Calculated properties

crystal  symmetry  case  functional  remark  result  lab value
Ti3MoSi3Ge  Pmm2  +2.4% biaxial strain in the (001) plane  r²SCAN  -  average DOS within approximately ±0.2 eV of the Fermi level 0.519 states/eV per atom  -
alpha-SnO  P4/nmm  -  PBEsol+D3(BJ)  -  average DOS within approximately ±0.2 eV of the Fermi level 0.055 states/eV per atom  -
Lu8 Te1  P6̄2m, hexagonal  -2% [112̄0] uniaxial strain  r2SCAN+SOC  -  average DOS within approximately ±0.2 eV of the Fermi level 0.837 states/eV per atom  -
Au1 Ga1 H6 K2  Fm3̄m, cubic  pressure: 3 GPa  GGA-PBE  -  average DOS within approximately ±0.2 eV of the Fermi level 0.126 states/eV per atom  -
Pt3Pd3GeSi2  P-62m  +1.2% biaxial strain in the (0001) plane  GGA-PBE  -  average DOS within approximately ±0.2 eV of the Fermi level 0.192 states/eV per atom; E_strained − E_unstrained 2.302 meV per atom; direction-averaged in-plane stress σ_ip (positive for tension) 1.826 GPa  -
Eu2STe  P4/mmm  +1% uniaxial strain along [001]  GGA-PBEsol  doubtful  average DOS within approximately ±0.2 eV of the Fermi level 0.059 states/eV per atom; spin polarization P close to the Fermi level 98.45 %  -
As1 Ga1 Ni1  F4̄3m, cubic  -  GGA-PBEsol  -  average DOS within approximately ±0.2 eV of the Fermi level 0.326 states/eV per atom; average band velocity magnitude at E_F 6.934 10⁵ m/s  -
L12 NiAu₃  -  -  SCAN  doubtful  average DOS within approximately ±0.2 eV of the Fermi level 0.653 states/eV per atom; average band velocity magnitude at E_F 5.004 10⁵ m/s  -
C1 Cr2 N1 Nb2  P4mm, tetragonal  -3% [100] uniaxial strain  GGA-PBE  -  average DOS within approximately ±0.2 eV of the Fermi level 0.392 states/eV per atom; E_strained − E_unstrained 14.66 meV per atom; axial stress under uniaxial loading (tensile positive) -14.10 GPa  -
Cs1 Mn2 P2  I4/mmm, tetragonal  -  GGA-PBE  -  average DOS within approximately ±0.2 eV of the Fermi level 0.648 states/eV per atom; spin polarization P close to the Fermi level -64.40 %; largest on-site spin moment 1.762 μ_B  ordered moment 2.94 μB (for Mn, at 3.5 K, by neutron diffraction, on a powder)
Re1 S3 Se1 Ti1  P3m1, trigonal  -  LDA (VWN)  -  average DOS within approximately ±0.2 eV of the Fermi level 0.643 states/eV per atom  -
WReS2Te2  P3m1  -  LDA  -  average DOS within approximately ±0.2 eV of the Fermi level 0.437 states/eV per atom  -
Au1 Mn2 Ni1 Sb2  R3m, rhombohedral  -  LAK  -  average DOS within approximately ±0.2 eV of the Fermi level 0.172 states/eV per atom; spin polarization P close to the Fermi level 88.87 %; largest on-site spin moment 4.197 μ_B  -
layered perovskite Sr₂MoO₄  I4/mmm, tetragonal  (001) biaxial strain, ε = -3%  vdW-DF  -  average DOS within approximately ±0.2 eV of the Fermi level 0.248 states/eV per atom  -
Mn1 O2 S2 V1  Pm, monoclinic  pressure: 8 GPa  PW91  -  average DOS within approximately ±0.2 eV of the Fermi level 0.435 states/eV per atom; spin polarization P close to the Fermi level 44.60 %; largest on-site spin moment 3.030 μ_B  -
Cr4GaAlC2  P-6m2  -  RPBE  -  average DOS within approximately ±0.2 eV of the Fermi level 0.786 states/eV per atom  -
As1 C1 Hf2  R3̄m, rhombohedral  -  GGA-PBE  -  average DOS within approximately ±0.2 eV of the Fermi level 0.364 states/eV per atom; average band velocity magnitude at E_F 5.980 10⁵ m/s  -
SnReSSe3  P3m1  -3% biaxial strain in the (0001) plane, other dimensions held  LDA  -  average DOS within approximately ±0.2 eV of the Fermi level 0.668 states/eV per atom  -
ordered Ge₀.₅SiSn₀.₅C  Cm, monoclinic  (100) biaxial strain, ε = +1.5%  GGA-PBEsol  -  average DOS within approximately ±0.2 eV of the Fermi level 0.111 states/eV per atom; E_strained − E_unstrained 5.682 meV per atom; direction-averaged in-plane stress σ_ip (positive for tension) 3.992 GPa  -
C1 Nb1  F4̄3m, cubic  +1.5% [111] uniaxial strain  GGA-PBE  -  average DOS within approximately ±0.2 eV of the Fermi level 0.503 states/eV per atom; average band velocity magnitude at E_F 5.294 10⁵ m/s; E_strained − E_unstrained 1.787 meV per atom; axial stress under uniaxial loading (tensile positive) 3.058 GPa  -
NiCu3Al4  Pmmm  +3.6% uniaxial strain along [100]  GGA-PBEsol  doubtful: the k-mesh, or the interpolation on it, may be too coarse  average DOS within approximately ±0.2 eV of the Fermi level 0.214 states/eV per atom  -
L12 PdCu₃  -  (111) biaxial strain, ε = +1%  GGA-PBEsol  -  average DOS within approximately ±0.2 eV of the Fermi level 0.379 states/eV per atom; average band velocity magnitude at E_F 6.267 10⁵ m/s; E_strained − E_unstrained 2.410 meV per atom; direction-averaged in-plane stress σ_ip (positive for tension) 2.955 GPa  -
C1 Si7  Cm, monoclinic  (001) biaxial strain, ε = -1.5%  GGA-PBEsol  -  average DOS within approximately ±0.2 eV of the Fermi level 0.084 states/eV per atom; E_strained − E_unstrained 5.202 meV per atom; direction-averaged in-plane stress σ_ip (positive for tension) -3.171 GPa  -
C4 Ge1 Pb5  R3m, rhombohedral  -  TPSS  -  average DOS within approximately ±0.2 eV of the Fermi level 0.185 states/eV per atom  -